How well do first-principles methods describe C12H12N10NiO4S2 (P-1)?

Volume
- lab: 11.49 Å³/atom (293 K, diffraction)
- calculated, r2SCAN+rVV10: 10.85 Å³/atom